Calculated properties

With DFT-PBE, we obtain for LiHgP (F-43m) (biaxially strained by +3% in the (111) plane) a lattice constant a of 6.251 Å, a density of 6.495 g/cm³, a mean distance to the nearest neighbour of 2.648 Å, a shortest distance from Hg to its first shell of neighbours of 2.656 Å, a longest distance from Hg to its first shell of neighbours of 2.724 Å and a strain normal to the (111) plane of -1.634 %. With DFT-PBE, we obtain for Ta2Nb2C2TeS (Pmm2) a lattice constant a of 3.108 Å, a lattice constant b of 3.235 Å, a lattice constant c of 11.88 Å, a density of 10.16 g/cm³, a mean distance to the nearest neighbour of 2.393 Å and a shortest distance from C to its first shell of neighbours of 2.251 Å. As measured, SnSe2 (P-3m1) has a = 3.811, c = 6.137 Å (powder X-ray diffraction) and a density of 6.01 g/cm³ (trigonal). Calculations on 1T-SnSe2 (P-3m1) with rev-vdW-DF2 yield a lattice constant a of 3.866 Å, a lattice constant c of 6.088 Å, a density of 5.830 g/cm³ and a mean distance to the nearest neighbour of 2.746 Å. Experiment gives HfC (Fm-3m) a = 4.646 Å (NaCl type) and a density of 12.7 g/cm³ (face-centred cubic, theoretical density). With DFT-PBEsol, we obtain for NaCl-type HfC a lattice constant a of 4.605 Å, a density of 12.96 g/cm³, a mean distance to the nearest neighbour of 2.303 Å and a shortest distance from Hf to another atom of 2.303 Å. In the lab, SnS (orthorhombic, Pnma) shows a density of 5.22 g/cm³ (298 K). Calculations on TlI-type SnS with rev-vdW-DF2 yield a lattice constant a of 4.086 Å, a lattice constant b of 11.51 Å, a lattice constant c of 4.101 Å, a density of 5.191 g/cm³, a mean distance to the nearest neighbour of 2.604 Å and a shortest distance from S to its first shell of neighbours of 2.604 Å. When ScS (Fm-3m) is measured, a = 5.199 Å (NaCl type, 298 K) and the density is 3.66 g/cm³ (NaCl type, 298 K). Calculations on rock-salt ScS (Fm-3m) with DFT-PBEsol yield a lattice constant a of 5.146 Å, a density of 3.753 g/cm³ and a mean distance to the nearest neighbour of 2.573 Å. As measured, Mo5B2Si (I4/mcm) has a = 6.027, c = 11.067 Å and a density of 8.81 g/cm³ (T2). With DFT-PBEsol, we obtain for Mo5B2Si (I4/mcm) a lattice constant a of 5.998 Å, a lattice constant c of 11.02 Å, a density of 8.871 g/cm³, a mean distance to the nearest neighbour of 2.290 Å, a shortest distance from B to its first shell of neighbours of 2.063 Å and a longest distance from B to its first shell of neighbours of 2.384 Å. As measured, unstrained HfTiO4 (Pbcn) has a density of 7.21 g/cm³. With DFT-r2SCAN, we obtain for HfTiO<sub>4</sub> (Pmmm) (uniaxial strain ε = -3.6% along [100]) a lattice constant a of 2.987 Å, a lattice constant b of 6.726 Å, a lattice constant c of 6.764 Å, a density of 7.097 g/cm³, a mean distance to the nearest neighbour of 1.987 Å and a shortest distance from Ti to its first shell of neighbours of 1.956 Å. Calculations on Zn<sub>5</sub>S<sub>3</sub>Te<sub>2</sub> (R3m) with DFT-PBE yield a lattice constant a of 4.061 Å, a lattice constant c of 49.89 Å, a density of 4.742 g/cm³ and a mean distance to the nearest neighbour of 2.414 Å. Calculations on PbSiSb<sub>2</sub> (R3m) with DFT-PBEsol yield a lattice constant a of 4.746 Å, a lattice constant c of 19.49 Å, a density of 6.273 g/cm³ and a mean distance to the nearest neighbour of 2.744 Å. Calculations on Mg<sub>6</sub>ZnO<sub>7</sub> (R-3m) with DFT-PBE yield a lattice constant a of 3.017 Å, a lattice constant c of 51.67 Å, a density of 3.952 g/cm³ and a mean distance to the nearest neighbour of 2.128 Å. With DFT-PBE, we obtain for Sn<sub>5</sub>Si<sub>9</sub> (R3m) a lattice constant a of 4.170 Å, a lattice constant c of 71.59 Å, a density of 3.910 g/cm³, a mean distance to the nearest neighbour of 2.475 Å, a shortest distance from Si to its first shell of neighbours of 2.351 Å and a longest distance from Si to its first shell of neighbours of 2.630 Å. With DFT-PBEsol, we obtain for CuInPI (I2<sub>1</sub>2<sub>1</sub>2<sub>1</sub>) (biaxially strained by +3% in the (100) plane) a lattice constant a of 5.518 Å, a lattice constant b of 6.190 Å, a lattice constant c of 12.55 Å, a density of 5.210 g/cm³, a mean distance to the nearest neighbour of 2.434 Å and a shortest distance from I to its first shell of neighbours of 2.769 Å. With DFT-PBEsol, we obtain for NiCuAl3 (P3m1) (at 10 GPa) a lattice constant a of 3.968 Å, a lattice constant c of 4.787 Å, a density of 5.169 g/cm³, a mean distance to the nearest neighbour of 2.373 Å, a shortest distance from Ni to its first shell of neighbours of 2.354 Å and a longest distance from Ni to its first shell of neighbours of 2.685 Å. With DFT-r2SCAN, we obtain for TaNbSi<sub>2</sub> (R-3m) a lattice constant a of 3.632 Å, a lattice constant c of 17.77 Å, a density of 8.102 g/cm³, a mean distance to the nearest neighbour of 2.565 Å, a shortest distance from Si to its first shell of neighbours of 2.563 Å and a longest distance from Si to its first shell of neighbours of 2.570 Å. With PBE+D3(BJ), we obtain for MoReS<sub>4</sub> (Cm) (uniaxial strain ε = -2.4% along [010]) a lattice constant a of 12.26 Å, a lattice constant b of 3.044 Å, a lattice constant c of 5.488 Å, a density of 6.737 g/cm³, a mean distance to the nearest neighbour of 2.385 Å and a shortest distance from S to its first shell of neighbours of 2.375 Å.